With HSEsol, we obtain for a Cu$_\text{Co}$ center in CoMoTiV (space group P4mm) (1 out of 8) an electronic DOS in a window of about ±0.4 eV centered on the Fermi energy of 0.514 states/eV per atom.
With PBEsol+DMFT, we obtain for manganese diboride (space group C2/m) a largest screened d-shell local moment in the paramagnetic phase of 0.421 μ_B, a maximum instantaneous local moment of a d shell of 1.902 μ_B and a QP mass enhancement of 1.512.
Calculations on AlTe$_4$Zn$_2$ (space group P$\bar{4}$2m) with r²SCAN yield an electronic DOS in a window of about ±0.4 eV centered on the Fermi energy of 0.545 states/eV per atom.
Calculations on Al$_3$GaInP$_5$ (space group R3m) with LDA yield an average electron effective mass of 0.35 m₀.
With HSE06, we obtain for a Na$_\text{Cd}$ center in stannite copper cadmium germanium selenide (space group I$\bar{4}$2m) (1 out of 4) a calculated widest gap in the density of states around E$_F$ of 0.974 eV and a calculated E$_{gap}$ (HOMO-LUMO) of 0.000 eV. As measured, undoped Cu2CdGeSe4 (tetragonal stannite, I-42m) has a band gap of 1.2 eV (single crystal, 300 K, optical absorption).
Calculations on the (10$\bar{1}$0) face of Au$_2$Cu$_3$In (space group P$\bar{6}$2m) (thickness t = 8.5 Å) with r²SCAN yield a mean NN distance of 2.558 Å, a film thickness t from the outermost nuclear positions of 7.122 Å and a minimum nearest-neighbour distance of 2.514 Å.
Calculations on InNTiY$_2$ (space group P4/mmm) with SevenNet-0 (machine-learned potential) yield a bulk modulus K of 101 GPa.
With TM, we obtain for Ge$_2$Pt$_4$Sr (space group P4$_2$/mnm) an electronic DOS in a window of about ±0.4 eV centered on the Fermi energy of 0.423 states/eV per atom.
With MGGAC, we obtain for Al$_3$As$_6$GaIn$_6$P$_4$ (space group Pm) a hole effective mass (harmonic mean over directions) of 0.269 m₀.
Calculations on CrMo$_2$NPd (space group P4/mmm) with GGA-PBEsol yield an electronic DOS in a window of about ±0.4 eV centered on the Fermi energy of 0.983 states/eV per atom, a spin polarization ratio near the Fermi energy of 0.60 % and a largest single-site spin moment (m$_{max}$) of 0.554 μ_B.
With r²SCAN, we obtain for Au$_4$BaSn$_2$Sr$_3$ (space group C2) an electronic DOS in a window of about ±0.4 eV centered on the Fermi energy of 0.311 states/eV per atom and an energy relative to the composition-weighted average of Ba$_2$Au$_2$Sn and Sr$_2$Au$_2$Sn in their Immm forms of 6.733 meV/atom.
Calculations on the (100) face of Cl$_4$Cs$_2$F$_2$Mn (space group I4/mmm) (thickness t = 6.9 Å) with GGA-PBEsol yield a largest single-site spin moment (m$_{max}$) of 2.514 μ_B.
With GGA-PBEsol, we obtain for a neutral V$_\text{Ga}$ center (site 1 of 3) in Ga$_3$Y$_2$Zn (space group P3m1) (24 atoms per supercell) (remark: doubtful: it relaxed to a cell whose proportions differ from the given one's by over 8%) an electronic DOS in a window of about ±0.4 eV centered on the Fermi energy of 0.477 states/eV per atom.
Calculations on Sb substituting for Cd (site 1 of 2) in Cd2Zn2S3Se (space group R3m) (1 in 8) with HSE06 yield a net spin magnetic moment per cell of 1 μ_B and a largest single-site spin moment (m$_{max}$) of 0.306 μ_B.
Calculations on an In$_\text{Zn}$ center (site 2 of 2) in CdHgSe$_4$Zn$_2$ (space group P1) (1 out of 8) with HSE06 yield a calculated widest gap in the density of states around E$_F$ of 0.941 eV and a calculated E$_{gap}$ (HOMO-LUMO) of 0.000 eV.
With PET-OMAD-S (machine-learned potential), we obtain for the (100) face of diindium selenide (space group C2/m) (thickness t = 9.1 Å) a surface energy per unit area of 0.33 J/m^2.
Calculations on the (100) surface of Ni2AuIn2 (space group P4/mbm) (13.7 Å film) with GGA-PBEsol yield an electronic DOS in a window of about ±0.2 eV centered on the Fermi energy of 0.551 states/eV per atom.
With r²SCAN, we obtain for the (101) face of CsFI (space group I4/mmm) (thickness t = 8.5 Å) a mean NN distance of 2.650 Å, a film thickness t from the outermost nuclear positions of 6.603 Å and a minimum nearest-neighbour distance of 2.297 Å.
Calculations on the (10-10) surface of Sc4Ru3Ga (space group R-3m) (3.9 Å film) with SevenNet-l3i5 (machine-learned potential) yield a surface energy per unit area of 1.47 J/m^2.
Calculations on the (100) surface of Sc2Pt5Zn (space group Pbam) (11.1 Å film) with r²SCAN yield a calculated band gap of 0.00 eV.
Calculations on CoMnNi$_2$ (space group P4/mmm) with r²SCAN yield an electronic DOS in a window of about ±0.4 eV centered on the Fermi energy of 0.623 states/eV per atom, a spin polarization ratio near the Fermi energy of -48.77 % and a largest single-site spin moment (m$_{max}$) of 3.515 μ_B.
With GGA-PBEsol, we obtain for the (110) face of NiY$_2$Zn (space group Fm$\bar{3}$m) (thickness t = 12.1 Å) a workfunction of 3.35 eV.
Calculations on the (100) face of bismuth cuprate (space group I4/mmm) (thickness t = 3.9 Å) with r²SCAN yield a mean NN distance of 2.020 Å, a film thickness t from the outermost nuclear positions of 2.053 Å and a minimum nearest-neighbour distance of 1.838 Å.
With HSE06, we obtain for a neutral H$_\text{i}$ center in Ge$_2$Rh$_3$ (space group P$\bar{3}$m1) (30 atoms per supercell) an electronic DOS in a window of about ±0.4 eV centered on the Fermi energy of 0.203 states/eV per atom.